DFT results

## Ca3Si4P6 (P21/m, no. 11)
DFT (r2SCAN) results
mh* along b: 0.39 mₑ
m*h (∥ [10−1]): 0.96 mₑ
hole effective mass along a direction 22° from [101]: 1.5 mₑ

## WMoFeB2 (Imm2, no. 44)
DFT (r2SCAN) results
resistivity–mean free path product along the worst axis: 19.8 ×10⁻¹⁶ Ω m²

## BaSrBr2F2 (P4mm, no. 99)
DFT (r2SCAN) results
Vzz at the Ba nucleus: 1.38 ×10²¹ V/m²
ηQ(Ba): 0.00
absolute value of the nuclear quadrupole coupling constant of barium: 7.87 MHz
highest-frequency Ba NQR line: 3.93 MHz
Vzz at the Sr nucleus: 3.51 ×10²¹ V/m²
ηQ(Sr): 0.00

## VPt6Ag (P4/mmm, no. 123)
DFT (r2SCAN) results
remark: metallic, and in good metals electrons carry most of the heat
bulk modulus divided by modulus of rigidity: 2.85
speed of sound (longitudinal): 4.37 km/s
sound velocity vT (shear mode): 2.14 km/s
average speed of sound: 2.40 km/s
Debye temperature (ΘD): 289 K
minimum lattice thermal conductivity: 0.79 W/mK

## CrP2 (C2/m, no. 12)
DFT (r2SCAN) results
interband ε2 at 3 eV: 19
interband ε2 at 5 eV: 23

## EuH2 (Pnma, no. 62)
hybrid DFT (HSE06) results
calculated band gap: 1.7 eV
expt.: band gap 1.85 eV (optical absorption)

## Sc2CuGa2 (C2/m, no. 12)
DFT (r2SCAN) results
electron occupation of the 4p subshell per gallium atom: 2.7
mean energy of the filled gallium 4p states measured from the Fermi level: -2.35 eV

## NaFe2Cl6 (C2, no. 5)
r²SCAN+U+rVV10 results
energy separation to the next valence band of the same spin: 0.76 eV

## C10H14Cl2N10O (P2/c, no. 13)
r²SCAN+rVV10 results
average Bader charge of C: 1.00 e
average Bader charge of H: 0.43 e
average Bader charge of O: -1.24 e
average Bader charge of N: -1.32 e
average Bader charge of Cl: -0.77 e

## C6H7N3O2 (P21/c, no. 14)
r²SCAN with spin–orbit coupling results
spin splitting of the valence band: 0.00 meV
valence-band spin-splitting coefficient α: 0.00 eV Å
spin-orbit-induced spin splitting in the conduction band: 0.00 meV
conduction-band spin-splitting coefficient α: 0.00 eV Å

## C24H30N4O6P2 (P-1, no. 2)
r²SCAN+rVV10 results
electron effective mass along a: 1.9 mₑ
effective electron mass at 2° to the [01−1] direction: 41 mₑ

## Ra2H2Te (I4/mmm, no. 139)
r²SCAN shifted to the HSE06 gap with spin–orbit coupling results
long-wavelength limit of the optical refractive index n∞: 2.24
electronic part of the relative permittivity (εel): 5.04
index of refraction n for 589 nm light: 2.40
zero-frequency electronic birefringence Δn(0): 0.002
birefringence at 589 nm: 0.040
absorption threshold for vertical transitions at α = 1 μm⁻¹: 2.52 eV

## Cs2NaMoBr6 (Fm-3m, no. 225)
r²SCAN+U+rVV10 results
energy separation to the next valence band of the same spin: 0.11 eV

## Y2NiGa12 (P4/nbm)
DFT (r2SCAN) results
mean Y Bader volume: 16.8 Å³
mean Ni Bader volume: 14.3 Å³
mean Ga Bader volume: 18.4 Å³

## CsK2GaBi2 (Ibam, no. 72)
r²SCAN+rVV10 results
enthalpy of formation: -0.4 eV per atom

## MoCoRu2 (P4/mmm, no. 123)
DFT (r2SCAN) results
closest Co–Ru contact distance: 2.65 Å
closest Mo–Ru contact distance: 2.65 Å

## Ru5Pt4 (I4/mmm, no. 139)
DFT (r2SCAN) results
atomic volume: 14 Å^3/atom

## Ca2Au3Al2 (Cmcm, no. 63)
DFT (r2SCAN) results
44 component of the elastic stiffness tensor in Voigt notation: 13.7 GPa
55 component of the elastic stiffness tensor in Voigt notation: 52.8 GPa
66 component of the elastic stiffness tensor in Voigt notation: 5.6 GPa

## TaNi4Pt (F-43m, no. 216)
DFT (r2SCAN) results
N_5d(EF) of Ta in states/(eV·Ta atom): 0.40
N_3d(EF) of Ni in states/(eV·Ni atom): 0.57
N_5d(EF) of Pt in states/(eV·Pt atom): 0.23

## ScRuCuAl (Pmmm)
DFT (r2SCAN) results
average Bader charge of Sc: 1.50 e
average Bader charge of Ru: -1.84 e
average Bader charge of Cu: -0.99 e
average Bader charge of Al: 1.33 e

## FeAsSe (P21/c)
DFT (r2SCAN) results
Vzz at the Fe nucleus: -5.51 ×10²¹ V/m²
ηQ(Fe): 0.28
Vzz at the As nucleus: 24.1 ×10²¹ V/m²
ηQ(As): 0.28
absolute value of the nuclear quadrupole coupling constant of arsenic: 182 MHz
highest-frequency As NQR line: 92.0 MHz

## ordered Mg0.5Zn0.5Sn (P4/mmm, no. 123)
DFT (r2SCAN) results
reflectance (λ = 450 nm): 80 %
reflectance (λ = 550 nm): 81 %
reflectance (λ = 633 nm): 83 %
reflectance (λ = 650 nm): 83 %

## UMoO5 (Pcca)
r²SCAN+U results
largest sphere-integrated spin magnetisation: 0.90 μ_B
altermagnetic stabilisation energy, min E_other − min EAM: -4.6 meV per magnetic atom

## Hg2In2ZrCl6 (C2/m, no. 12)
r²SCAN+rVV10 results
E_hull: 69 meV atom⁻¹
cohesive energy of the solid: 3.19 eV per atom
ρ: 4.86 g/cm3
E_form (SOC): -1.302 eV per atom